First-principles data

lacunar spinel AlV4S8 in F-43m, cubic; MS2; volume 18 Å³/atom
chalcopyrite AgFeSe2; PBE+D3; volume 23 Å³/atom
B1 KBr; r2SCAN; volume 36 Å³/atom; vs experiment: volume 35.69 Å³/atom (diffraction)
chalcopyrite AgAlS2 in I-42d, tetragonal; RPBE; volume 23 Å³/atom; vs experiment: volume 20.80 Å³/atom (diffraction)
Ni2Mo3O8 in P63mc; rVV10; volume 11 Å³/atom
rocksalt RbCl in Fm-3m, cubic; r2SCAN+rVV10; volume 35 Å³/atom; vs experiment: volume 35.63 Å³/atom (diffraction)
ZrPd in Cmcm, orthorhombic; PBEsol; volume 19 Å³/atom
C15 HfZn2; r2SCAN; volume 16 Å³/atom; vs experiment: volume 16.34 Å³/atom (diffraction)
Na6Si3OS8 in P2_1/c, monoclinic; PBE+D3; volume 21 Å³/atom
B2 CsI; r2SCAN; volume 49 Å³/atom; vs experiment: volume 47.62 Å³/atom (diffraction)
Rb3Ti3O(PO4)3(P2O7) in Pca2_1, orthorhombic; r2SCAN+D4; volume 14 Å³/atom
CaC2 in I4/mmm, tetragonal; OFR2; volume 15 Å³/atom; vs experiment: CaC2 (P-1): volume 16.32 Å³/atom (diffraction)
cubic SrF2; SCAN; volume 16 Å³/atom; vs experiment: volume 16.26 Å³/atom (diffraction)
Ba3ZnSb2O9 in P63/mmc; r2SCANh; volume 14 Å³/atom; vs experiment: volume 14.29 Å³/atom (diffraction)
La10OSe14 in I41/acd; r2SCAN+D3; volume 27 Å³/atom; vs experiment: volume 26.70 Å³/atom (293 K, diffraction)
B1 YN; HSE06+D3; volume 14 Å³/atom; vs experiment: volume 14.65 Å³/atom (diffraction)
Cs2In2(Te4O10)(TeO3)2 in P-1, triclinic; BEEF-vdW; volume 20 Å³/atom; vs experiment: volume 17.95 Å³/atom (298 K, diffraction)
Ba3InS4Cl in I4/mcm, tetragonal; vdW-DF3-opt2; volume 28 Å³/atom; vs experiment: volume 27.93 Å³/atom (296 K, diffraction)
C15 TmPt2; r2SCAN+D3; volume 18 Å³/atom; vs experiment: volume 17.97 Å³/atom (diffraction)
BaSn2S5 in Pccn; r2SCAN; volume 26 Å³/atom; vs experiment: volume 25.21 Å³/atom (293 K, diffraction)
HgIn2Te4 in I-42m, tetragonal; vdW-DF2; volume 40 Å³/atom; vs experiment: HgIn2Te4 (I-4): volume 33.81 Å³/atom (diffraction)
CdSc2S4 thiospinel; PBE+D3; volume 22 Å³/atom
CaTiSiO5 in C2/c, monoclinic; rev-vdW-DF2; volume 12 Å³/atom; vs experiment: volume 12.44 Å³/atom (diffraction)
brucite Mg(OH)2; r2SCAN; volume 8 Å³/atom; vs experiment: volume 8.15 Å³/atom (diffraction)
Sr2YNbO6 in P2_1/c, monoclinic; r2SCAN; volume 14 Å³/atom; vs experiment: volume 14.05 Å³/atom (293 K, diffraction)
Li2ZnSnSe4 in Pc, monoclinic; PBE; volume 26 Å³/atom; vs experiment: volume 24.45 Å³/atom (296 K, diffraction)
orthorhombic SiSe2 in Ibam, orthorhombic; vdW-DF-cx; volume 27 Å³/atom; vs experiment: volume 28.25 Å³/atom (diffraction)
wurtzite-derived ZnSiN2; r2SCAN; volume 10 Å³/atom
ZrTe3O8 in Ia-3, cubic; r2SCAN0; volume 15 Å³/atom; vs experiment: volume 15.06 Å³/atom (293 K, diffraction)
Zr2Ag in I4/mmm; optB88-vdW; volume 21 Å³/atom; vs experiment: volume 21.08 Å³/atom (diffraction)
LiSrAlF6 in P-31c, trigonal; vdW-DF2; volume 13 Å³/atom
ZnSeO3 in Pbca; vdW-DF3-opt2; volume 13 Å³/atom; vs experiment: volume 13.40 Å³/atom (diffraction)